Computed values

## PbSb2O6 (P-31m), at 3 GPa
r2SCAN results
volume: 14.3 Å³ per atom
experimental value: PbSb2O6 (P-31m) at ambient pressure: volume = 14.54 Å³/atom (diffraction)

## Ruddlesden-Popper Sr₂HfO₄
PBEsol results
volume: 14.9 Å³ per atom